Simulation summary

We ran LAK on W (wolfram) (space group Im-3m) and found that its electronic DOS in a window of about ±0.2 eV centered on the Fermi energy is 0.345 states/eV per atom and its Fermi velocity averaged over the Fermi surface is 8.519 10⁵ m/s.

When ordered Sn0.3Ge0.4Si0.3 (space group Cm) ((001) in-plane biaxial strain of -3%) is calculated with DFT-PBEsol, the electronic DOS in a window of about ±0.2 eV centered on the Fermi energy is 0.139 states/eV per atom, the strain energy Es is 17.02 meV per atom and the mean biaxial stress (tension positive) is -3.342 GPa.

When HfNbSe4 (space group P-4m2) is calculated with DFT (LDA), the electronic DOS in a window of about ±0.2 eV centered on the Fermi energy is 0.837 states/eV per atom.

When Pb2HfNbO6 (space group P4/mmm) ((110) biaxial strain, ε∥ = +2.4%, ε⊥ = 0) is calculated with DFT-PBEsol, the electronic DOS in a window of about ±0.2 eV centered on the Fermi energy is 0.451 states/eV per atom, the strain energy Es is 19.30 meV per atom and the mean biaxial stress (tension positive) is 9.299 GPa.

We ran vdW-DF-C09 on IrAgCuIn (space group Pmmm) (-1.5% biaxial strain in the (001) plane) and found that its electronic DOS in a window of about ±0.2 eV centered on the Fermi energy is 0.263 states/eV per atom, its Fermi velocity averaged over the Fermi surface is 7.002 10⁵ m/s, its strain energy Es is 5.678 meV per atom and its mean biaxial stress (tension positive) is -4.209 GPa.

We ran DFT-PBEsol on KScPb2O6 (space group Amm2) (at p = 4 GPa) (remark: doubtful) and found that its electronic DOS in a window of about ±0.2 eV centered on the Fermi energy is 0.041 states/eV per atom.

We ran LAK on InAlCO (space group P3m1) ((0001) in-plane biaxial strain of -2.4%) (remark: doubtful: the average over energy may be far from the value at the Fermi level itself, and can even change the other way) and found that its electronic DOS in a window of about ±0.2 eV centered on the Fermi energy is 0.089 states/eV per atom.

When TaNb4P5 (space group R-3m) is calculated with DFT (r2SCAN), the electronic DOS in a window of about ±0.2 eV centered on the Fermi energy is 0.673 states/eV per atom.

We ran vdW-DF-C09 on Ni3Co4 (space group I4/mmm) and found that its electronic DOS in a window of about ±0.2 eV centered on the Fermi energy is 1.115 states/eV per atom, its DOS spin polarization near EF is -71.45 % and its largest local spin magnetic moment μ_spin is 1.595 Bohr magnetons.

We ran SCAN on NiCu3As2 (space group P-4m2) (on the lattice of PtCu3As2) and found that its electronic DOS in a window of about ±0.2 eV centered on the Fermi energy is 0.416 states/eV per atom.

When Co (space group Im-3m) is calculated with optB86b-vdW, the electronic DOS in a window of about ±0.2 eV centered on the Fermi energy is 1.518 states/eV per atom, the Fermi velocity averaged over the Fermi surface is 3.084 10⁵ m/s, the DOS spin polarization near EF is -81.43 % and the largest local spin magnetic moment μ_spin is 1.693 Bohr magnetons. When Co (Im-3m) is measured, the ordered moment is 1.7 μB (film, for Co).

We ran DFT (LDA) on HfTaSe4 (space group P2/m) and found that its electronic DOS in a window of about ±0.2 eV centered on the Fermi energy is 0.363 states/eV per atom.

When WAs2 (space group C2/m) (-2.4% biaxial strain in the (010) plane, other dimensions held) is calculated with DFT-PBE, the electronic DOS in a window of about ±0.2 eV centered on the Fermi energy is 0.381 states/eV per atom and the mean biaxial stress (tension positive) is -10.72 GPa.

We ran DFT-PBE on CdV2GeO6 (space group R3) and found that its electronic DOS in a window of about ±0.2 eV centered on the Fermi energy is 0.602 states/eV per atom, its DOS spin polarization near EF is 99.89 % and its largest local spin magnetic moment μ_spin is 1.389 Bohr magnetons.

We ran MS2 on Ta3Al5 (space group P4/mmm) (remark: doubtful) and found that its electronic DOS in a window of about ±0.2 eV centered on the Fermi energy is 0.412 states/eV per atom.

When MoPAs (space group Cm) (+1.6% axial strain in the [100] direction) is calculated with DFT-PBE, the electronic DOS in a window of about ±0.2 eV centered on the Fermi energy is 0.332 states/eV per atom, the strain energy Es is 3.619 meV per atom and the uniaxial stress (tension positive) is 4.381 GPa.

When tetragonal NbRu is calculated with DFT-PBE, the electronic DOS in a window of about ±0.2 eV centered on the Fermi energy is 1.219 states/eV per atom and the Fermi velocity averaged over the Fermi surface is 4.428 10⁵ m/s.

We ran DFT-PBE on Ta2Si (ditantalum silicide) (space group I4/mcm) ((100) in-plane biaxial strain of +1.5%) and found that its electronic DOS in a window of about ±0.2 eV centered on the Fermi energy is 0.548 states/eV per atom.

We ran PBE+rVV10L on V3Se4 (space group C2/m) and found that its electronic DOS in a window of about ±0.2 eV centered on the Fermi energy is 0.498 states/eV per atom, its DOS spin polarization near EF is 12.88 % and its largest local spin magnetic moment μ_spin is 1.702 Bohr magnetons.

When a sheet of TaWS2Se2 is calculated with MS2, the electronic DOS in a window of about ±0.2 eV centered on the Fermi energy is 0.457 states/eV per atom.

We ran DFT (LDA) on TiCoSi (space group P-62m) and found that its electronic DOS in a window of about ±0.2 eV centered on the Fermi energy is 0.724 states/eV per atom.

We ran PBE+D3(BJ) on AuMg3 (space group P63/mmc) (on the lattice of AuHg3) (remark: doubtful) and found that its electronic DOS in a window of about ±0.2 eV centered on the Fermi energy is 0.402 states/eV per atom.

When ThRu3Si2 (space group P6/mmm) is calculated with SCAN, the electronic DOS in a window of about ±0.2 eV centered on the Fermi energy is 0.619 states/eV per atom.

When ordered In0.5Al0.5Sb (space group Cm) is calculated with DFT (r2SCAN), the electronic DOS in a window of about ±0.2 eV centered on the Fermi energy is 0.405 states/eV per atom.